[r²SCAN+U] RaBa2Cu2O5 (space group Cmcm): mean atomic volume = 17.3 Å^3/atom
[PBEsol] YZrTaN4 (space group Pnma): mean atomic volume = 14.3 Å^3/atom
[r2SCAN] Ca3GeO (space group Pnma): mean atomic volume = 20.9 Å^3/atom [experiment: volume 21.12 Å³/atom (diffraction)]
[r²SCAN+rVV10] Mg3Cd4SnTe8 (space group R3m): mean atomic volume = 35.1 Å^3/atom
[r²SCAN+rVV10] CuSiSe (space group P-3m1): mean atomic volume = 19.7 Å^3/atom
[LDA] AgHg3 (space group P-6m2): mean atomic volume = 19.8 Å^3/atom
[r2SCAN] calcium magnesium aluminum oxide (Ca₃MgAl₆O₁₃) (space group R3m): mean atomic volume = 14.1 Å^3/atom
[r2SCAN] lithium copper vanadium selenide (LiCu₂VSe₄) (space group P-42m): mean atomic volume = 23.8 Å^3/atom
[r2SCAN] Ga3AlO6 (space group Cm): mean atomic volume = 10.2 Å^3/atom
[r2SCAN] lutetium indium sulfide (LuInS₂) (space group R-3m): mean atomic volume = 24.6 Å^3/atom
[r²SCAN+rVV10] mercury zinc tin phosphide (HgZnSn₂P₄) (space group I-42m): mean atomic volume = 23.6 Å^3/atom
[PBEsol] V₅B₂S₂ (space group Cmce): mean atomic volume = 10.9 Å^3/atom
[r2SCAN] Ta6O (space group P-1): mean atomic volume = 16.3 Å^3/atom
[r2SCAN] cobalt iron telluride (CoFe₄Te₄) (space group Pmm2): mean atomic volume = 22.2 Å^3/atom
[HSE06] cesium cadmium gallium oxide (Cs₃CdGaO₄) (space group P2₁2₁2₁): mean atomic volume = 22.8 Å^3/atom
[r2SCAN] AgGaSnSiP4 (space group I-4): mean atomic volume = 21.4 Å^3/atom
[HSE06] ScTa3S6 (space group R32): mean atomic volume = 18.8 Å^3/atom
[HSE06] yttrium tungsten oxide (Y₂WO₆) (space group P321): mean atomic volume = 13.3 Å^3/atom [experiment: Y2WO6 (P212121): volume 12.98 Å³/atom (diffraction)]
[r2SCAN] scandium gallium oxide (ScGaO₃) (space group R3c): mean atomic volume = 10.6 Å^3/atom
[PBEsol] intermetallic VCrGa₂ (space group I4/mmm): mean atomic volume = 13.3 Å^3/atom
[r2SCAN] intermetallic Li₂CuBi (space group F-43m): mean atomic volume = 17.0 Å^3/atom
[r2SCAN] zinc gold aluminum selenide (Zn₂AuAlSe₄) (space group I-42m): mean atomic volume = 23.4 Å^3/atom
[r²SCAN+rVV10] NaLiCa₄Sb₂O₂ (space group Pmm2): mean atomic volume = 21.7 Å^3/atom
[r2SCAN] intermetallic DyGaSn (space group Cmcm): mean atomic volume = 23.7 Å^3/atom